Simulation summary

rMS-RPBEl run on Sn2SeTe, sheet, on the lattice of Ge2SeTe finished: density of states within about 0.2 eV of the Fermi level = 0.090 states/eV per atom
DFT (r2SCAN) run on CuCoIrNb [F-43m] finished: density of states within about 0.2 eV of the Fermi level = 0.343 states/eV per atom, mean Fermi velocity = 3.104 10⁵ m/s, shear modulus (Hill average) = 51.17 GPa, Young's modulus (Hill average) = 143.6 GPa, elastic constant C11 = 261.4 GPa, elastic constant C12 = 239.2 GPa
DFT (r2SCAN) run on PtCo3Fe4 [I4/mmm] finished: density of states within about 0.2 eV of the Fermi level = 0.534 states/eV per atom, spin polarisation near the Fermi level = -53.56 %, largest spin moment on one atom = 3.019 μB
DFT (LDA) run on La2Zn5Al3 [P-4m2] (remark: doubtful) finished: density of states within about 0.2 eV of the Fermi level = 0.401 states/eV per atom
DFT (r2SCAN) run on tetrataenite (NiFe), under uniaxial strain of +1.2% in the [001] direction finished: density of states within about 0.2 eV of the Fermi level = 0.565 states/eV per atom, mean Fermi velocity = 5.318 10⁵ m/s, spin polarisation near the Fermi level = -50.76 %, largest spin moment on one atom = 2.841 μB [expt.: unstrained NiFe (alloy, Fm-3m): ordered moment = 2.6 μB (for Fe, neutron diffuse scattering)]
DFT-PBEsol run on SnCdCu2SeTe3 [Cm] finished: density of states within about 0.2 eV of the Fermi level = 0.068 states/eV per atom
DFT (LDA) run on molybdenum sesquisulfide (Mo2S3) [P21/m], under uniaxial strain of +1.5% in the [010] direction finished: density of states within about 0.2 eV of the Fermi level = 0.462 states/eV per atom
DFT-PBEsol run on V2Zr2B3 [C2/m], biaxially strained by +2% in the (010) plane finished: density of states within about 0.2 eV of the Fermi level = 0.717 states/eV per atom, energy relative to the unstrained cell = 8.640 meV/atom, mean in-plane stress, positive in tension = 5.027 GPa
DFT (r2SCAN) run on Zn2GaFe3 [P4/mmm] (remark: doubtful) finished: density of states within about 0.2 eV of the Fermi level = 0.504 states/eV per atom, spin polarisation near the Fermi level = -33.68 %
r2SCAN+SOC run on lutetium monogermanide (LuGe) [Cmcm], in the YGe lattice finished: density of states within about 0.2 eV of the Fermi level = 0.435 states/eV per atom, mean Fermi velocity = 5.340 10⁵ m/s
DFT-PBEsol run on ZnMn3Ca4 [Pmm2], external pressure of 3 GPa finished: density of states within about 0.2 eV of the Fermi level = 0.914 states/eV per atom, spin polarisation near the Fermi level = -46.80 %, largest spin moment on one atom = 3.402 μB
r2SCAN+SOC run on In2AgAu2Pt [R3m], external pressure of 1.5 GPa finished: density of states within about 0.2 eV of the Fermi level = 0.373 states/eV per atom
hybrid DFT (HSE06) run on silver (Ag) [Im-3m], under uniaxial strain of +1.2% in the [001] direction finished: density of states within about 0.2 eV of the Fermi level = 0.244 states/eV per atom, mean Fermi velocity = 16.07 10⁵ m/s
hybrid DFT (HSE06) run on FeB-type titanium monoboride, biaxially strained by +2.4% in the (010) plane finished: density of states within about 0.2 eV of the Fermi level = 0.354 states/eV per atom, energy relative to the unstrained cell = 20.13 meV/atom, mean in-plane stress, positive in tension = 12.17 GPa
DFT (LDA) run on Ga2Pu [P6/mmm], biaxially strained by +1.5% in the (11-20) plane finished: density of states within about 0.2 eV of the Fermi level = 2.437 states/eV per atom, mean Fermi velocity = 1.236 10⁵ m/s, spin polarisation near the Fermi level = 72.76 %, largest spin moment on one atom = 5.123 μB
DFT (r2SCAN) run on FeNb3Zr [R3m] finished: density of states within about 0.2 eV of the Fermi level = 0.952 states/eV per atom
DFT (r2SCAN) run on BiCu3 [I4/mmm], in the Ni3Bi lattice finished: density of states within about 0.2 eV of the Fermi level = 0.316 states/eV per atom, mean Fermi velocity = 9.286 10⁵ m/s
MGGAC run on CoNi4Pt5 [P4/mmm], +5.4% [110]/[001] shear strain finished: density of states within about 0.2 eV of the Fermi level = 0.820 states/eV per atom, spin polarisation near the Fermi level = -58.68 %, largest spin moment on one atom = 2.185 μB
DFT (LDA) run on Mo2Cr4W [R-3m] finished: density of states within about 0.2 eV of the Fermi level = 0.709 states/eV per atom
vdW-DF-cx run on Ba2CoAuN [P4/mmm], -0.5% biaxial strain in the (001) plane finished: density of states within about 0.2 eV of the Fermi level = 0.469 states/eV per atom
DFT (r2SCAN) run on IrRu3W4 [Fmm2] finished: density of states within about 0.2 eV of the Fermi level = 0.924 states/eV per atom
DFT (r2SCAN) run on TiAu4 [I4/m], +2% biaxial strain in the (001) plane, other dimensions held (remark: doubtful: the average over energy may be far from the value at the Fermi level itself, and can even change the other way) finished: density of states within about 0.2 eV of the Fermi level = 0.649 states/eV per atom
SCAN+rVV10 run on Sn3S4Te2 [P3m1] finished: density of states within about 0.2 eV of the Fermi level = 0.257 states/eV per atom
DFT (LDA) run on W2TaS4Se2 [Cm] finished: density of states within about 0.2 eV of the Fermi level = 0.352 states/eV per atom